First-principles data

LaY2 in P-6m2, [11-20] axis strained uniaxially by -1.2% by PET-OMAD-S (machine-learned potential) -> average volume per atom 32.2 A^3/atom
yttrium monoaluminate in R32 by vdW-DF-cx -> average volume per atom 11.5 A^3/atom; vs measured: YAlO3 (P63/mmc): volume 12.34 Å³/atom (diffraction)
LiCuTi4S8 in F-43m by PBEsol -> average volume per atom 17.5 A^3/atom
LaAu2 in Imma by PBEsol -> average volume per atom 22.9 A^3/atom